DFT results

With an optimally tuned hybrid with spin-orbit coupling, we obtain for orthorhombic SrZrO3 (#62) (r2SCAN-optimized structure) a theoretical least direct gap of 6.07 eV. With r2SCAN+D3, we obtain for Fe2SiO4 (Pnma) (remark: D3 may have made this false) a theoretical band gap of 0.36 eV. Experimentally, Ni2MnIn (Fm-3m) has a volume of 14.01 Å³/atom (diffraction). Calculations on Ni2MnIn (Fm-3m) with vdW-DF-cx yield a volume of 13.3 Å³ per atom. Experiment gives Ba5(BO3)3F (Pnma) a volume of 16.12 Å³/atom (293 K, diffraction). Calculations on Ba5(BO3)3F (#62) with optB86b-vdW yield a volume of 16.0 Å³ per atom. With HSE06, corrected for spin-orbit coupling, we obtain for SmBiW2O9 (#62) a formation energy of -2.27 eV per atom. Experimentally, SbI3 (R-3) has a formation enthalpy of -100.4 kJ/mol (298 K). Calculations on trigonal SbI3 with HSE06+D3 yield a formation energy of -0.33 eV per atom. With HSEsol, we obtain for dolomite (CaMg(CO3)2) a theoretical least direct gap of 7.71 eV. With G0W0 from r2SCAN, we obtain for HgCl (#139) (r2SCAN+rVV10 optimized structure) a theoretical least direct gap of 4.53 eV.